formula, space group, system, theory, remark, ΔE_f [eV/atom], measured
In2Pd3Ag3Au2, "Pm, No. 6", "ordering with Pm symmetry, 67% of pairs unlike", PBEsol, -, -0.09, -
CSi3, P3m1, -, r²SCAN, -, 0.28, -
In2Sn3O6, "I4/mmm, No. 139", -, SevenNet-l3i5 (machine-learned potential), doubtful: it relaxed to a cell whose proportions differ from the given one's by over 8%, -1.09, -
β-silicon nitride, -, relaxed from P63/m, PBE, -, -1.17, "formation enthalpy = -828 kJ/mol (powder, 298.15 K, fluorine combustion calorimetry)"
NaCl-type gallium antimonide, -, -, RPBE, -, 0.05, GaSb (F-43m): formation enthalpy = -41.8 kJ/mol (298 K)
GdGa2AlO6, R3, -, MACE-MPA-0 (machine-learned potential), -, -2.61, -
HgAuPd2, "Fm-3m, No. 225", -, PBEsol, doubtful: it includes the strain energy of another functional's geometry, -0.18, -
LiF (lithium fluoride), -, -, r²SCAN, -, -3.23, "formation enthalpy = -3.197 eV/atom (single crystal, 298.15 K)"
Sr2ScTaO6, Pmm2, -, LDA, doubtful, -3.68, -
CuInSe, "Cmme, No. 67", -, LDA, -, 0.14, -
PtMnO3, "R3c, No. 161", -, r²SCAN, doubtful: it includes the strain energy of another functional's geometry, -1.15, -
Pt3NiGeSi3, Pm, -, r2SCAN+rVV10, doubtful: it includes the strain energy of another functional's geometry, -0.56, -
ZnCd3Se2Te2, "P3m1, No. 156", -, PBE, -, -0.53, -
MoHfK2O6, "P4/mmm, No. 123", -, revTPSS, doubtful: it includes the strain energy of another functional's geometry, -2.35, -
ordered Ge0.5Si0.5O2, "C2221, No. 20", -, SevenNet-l3i5+D3(BJ) (machine-learned potential), -, -2.21, -
Sn3ZnO4, "P4mm, No. 99", -, PBE, doubtful: it includes the strain energy of another functional's geometry, -1.11, -
BiSb3Se6, -, free-standing 2D crystal, PBE, -, -0.29, -
Sc2YGa3N6, Cm, -, PBE, -, -0.82, -
Cu3Mg2O5, "Imm2, No. 44", -, r²SCAN, -, -1.46, -
Ta2SnBa3O9, "P63/mmc, No. 194", -, r²SCAN, -, -2.96, -
alpha-beryllium oxide, -, -, PBE+D3, -, -2.79, "formation enthalpy = -609.4 kJ/mol (bromellite, 298.15 K)"
NiAsS (nickel arsenic sulfide), "Immm, No. 71", -, PBEsol, -, -0.12, -
MoReSe4, P-6m2, -, PBE, doubtful: it includes the strain energy of another functional's geometry, -0.33, -
ordered InP0.6As0.4, "Cm, No. 8", -, r²SCAN, -, -0.38, -